{"formula": "skutterudite CoAs₃", "case": "+1.5% shear deformation between [001] and [110]", "xc": "DFT (r2SCAN)", "remark": "doubtful: the gap is so narrow that the bands may be crossed or inverted", "calculated lowest direct bandgap [eV]": 0.126, "measured": "unstrained CoAs3 (skutterudite, Im-3): band gap 0.18 eV (polycrystal, hot-pressed, resistivity)"}
{"formula": "BaSrHf₂O₆", "sg": "#123", "case": "uniaxially strained by +1% along [110]", "xc": "GLLB-SC", "calculated lowest direct bandgap [eV]": 6.803}
{"formula": "Ga₂AlBAs₄", "sg": "#6", "case": "[100] axis strained by +1.5%, remaining dimensions unchanged", "xc": "revPBE+D3(BJ)", "calculated lowest direct bandgap [eV]": 0.525}
{"formula": "CdHgCl₄", "case": "two-dimensional (2D) nanosheet", "xc": "hybrid DFT (HSE06)", "calculated lowest direct bandgap [eV]": 3.953}
{"formula": "TlAl₂CAs", "sg": "#99", "case": "(001)-plane biaxial strain: +3%, cell clamped out of plane", "xc": "DFT (PBE)", "calculated lowest direct bandgap [eV]": 0.796}
{"formula": "Pb₃Sn₂ZnS₆", "sg": "#99", "case": "under 1 GPa", "xc": "HSEsol", "calculated lowest direct bandgap [eV]": 0.488}
{"formula": "CdHgS₂", "sg": "#115", "case": "-2.25% equibiaxial strain in (001)", "xc": "DFT (r2SCAN)", "calculated lowest direct bandgap [eV]": 0.567}
{"formula": "CsKPb₂I₆", "sg": "#123", "xc": "PBE0", "calculated lowest direct bandgap [eV]": 2.581}
{"formula": "HfMoO₅", "sg": "#107", "xc": "WC", "calculated lowest direct bandgap [eV]": 0.957}
{"formula": "CSn₃O₈", "sg": "#160", "xc": "DFT (PBEsol)", "calculated lowest direct bandgap [eV]": 0.454}
{"formula": "Mg₂ZnO₃", "sg": "#164", "case": "uniaxially strained by +1% along [0001]", "xc": "HSE06@PBE", "calculated lowest direct bandgap [eV]": 4.721}
{"formula": "Li₂TaNbS₆", "sg": "#146", "case": "-1% equibiaxial strain in (0001)", "xc": "HSE06@PBE", "calculated lowest direct bandgap [eV]": 1.785}
{"formula": "PtSTe", "sg": "#216", "xc": "DFT (PBEsol)", "calculated lowest direct bandgap [eV]": 0.772}
{"formula": "SrLuGaO4", "sg": "I4mm", "xc": "HSE06@PBE", "calculated lowest direct bandgap [eV]": 5.357}
{"formula": "LiHFePO₅", "sg": "#2", "case": "antiferromagnetic order between adjacent (001) planes", "xc": "DFT (PBE)", "remark": "doubtful", "calculated lowest direct bandgap [eV]": 0.802}
{"formula": "Na₄TeO₅", "sg": "#2", "xc": "PBE0@PBE", "calculated lowest direct bandgap [eV]": 4.487}
{"formula": "tetragonal BaTiO3", "sg": "P4mm", "case": "+3% biaxial strain in the (100) plane", "xc": "DFT (PBE)", "calculated lowest direct bandgap [eV]": 2.360, "measured": "unstrained BaTiO3 (tetragonal, P4mm): smallest direct gap 3.05 eV (single crystal, 298 K, from k^2 extrapolation, optical absorption edge)"}
{"formula": "AgBiS₂", "sg": "#166", "xc": "DFT (PBEsol)", "calculated lowest direct bandgap [eV]": 1.151}
{"formula": "vacancy-ordered double perovskite Cs₂SnCl₆", "sg": "#225", "xc": "HSEsol", "calculated lowest direct bandgap [eV]": 3.906, "measured": "optical gap 3.97 eV (cubic vacancy-ordered double perovskite, powder, UV-visible reflectance/absorption)"}
{"formula": "Ga₂SeS", "sg": "#187", "case": "uniaxially strained by -1% along [11̄00]", "xc": "GLLB-SC", "calculated lowest direct bandgap [eV]": 2.018}
{"formula": "beta-LiAlO₂", "xc": "r2SCAN0", "calculated lowest direct bandgap [eV]": 8.222}
{"formula": "Sb", "case": "two-dimensional (2D) nanosheet", "xc": "DFT (LDA)", "calculated lowest direct bandgap [eV]": 1.774}
{"formula": "Ba₃ZrTi₂O₉", "sg": "#25", "case": "+1.12% shear deformation between [010] and [100]", "xc": "DFT (PBE)", "remark": "doubtful: the cell may not be fully relaxed", "calculated lowest direct bandgap [eV]": 2.573}
{"formula": "In₃PAs₂", "sg": "#44", "xc": "DFT (r2SCAN)", "calculated lowest direct bandgap [eV]": 0.368, "measured": "In3PAs2 (alloy, F-43m): band gap 0.7 eV (0 K, transmission edge and photoluminescence)"}
{"formula": "Al₈Se₇S", "sg": "#8", "case": "using the Ga₈Se₇S cell parameters", "xc": "hybrid DFT (HSE06)", "calculated lowest direct bandgap [eV]": 1.704}
{"formula": "K₂HgO₂", "sg": "#139", "case": "uniaxially strained by +1% along [110]", "xc": "DFT (PBEsol)", "calculated lowest direct bandgap [eV]": 2.184}
{"formula": "rhombohedral Al₄C₃", "case": "+1.5% equibiaxial strain in (0001)", "xc": "DFT (LDA)", "calculated lowest direct bandgap [eV]": 1.962}
{"formula": "InAlS₃", "sg": "#194", "case": "uniaxially strained by -0.5% along [112̄0]", "xc": "HSE06@PBE", "calculated lowest direct bandgap [eV]": 2.223}
{"formula": "SnGeSi2O8", "sg": "Cmm2", "xc": "GW (G0W0 from PBEsol)", "calculated lowest direct bandgap [eV]": 4.702}
{"formula": "B3 MgO", "xc": "GW (G0W0 from LDA)", "calculated lowest direct bandgap [eV]": 6.198, "measured": "MgO (NaCl type, Fm-3m): band gap 8.0 eV"}
{"formula": "GeSe", "case": "sheet, +1% biaxial strain in its plane", "xc": "GLLB-SC", "calculated lowest direct bandgap [eV]": 2.023}
{"formula": "Al₂AsSb", "sg": "#156", "xc": "GW (G0W0 from PBE)", "calculated lowest direct bandgap [eV]": 0.730}